formula, space group, case, measured, method, remark, result
orthorhombic Pb3SeO6, "Cmcm, no. 63", external pressure of 6 GPa, -, r2SCAN+rVV10, doubtful, harmonic average of the effective mass of holes over crystal directions 1.995 m₀
cubic Sr2InVO6, "Fm-3m, no. 225", -, -, GGA-PBE, -, volume 13.0 Å^3/atom
rhombohedral LaAlO3, R-3c, -, "band gap 5.6 eV (single crystal, optical measurement)", PBE+D3, -, calculated energy band gap 3.93 eV
NbSe2, -, "2D form, in-plane strain: -1.2%, biaxial", -, GGA-PBEsol, -, vacuum work function 5.52 eV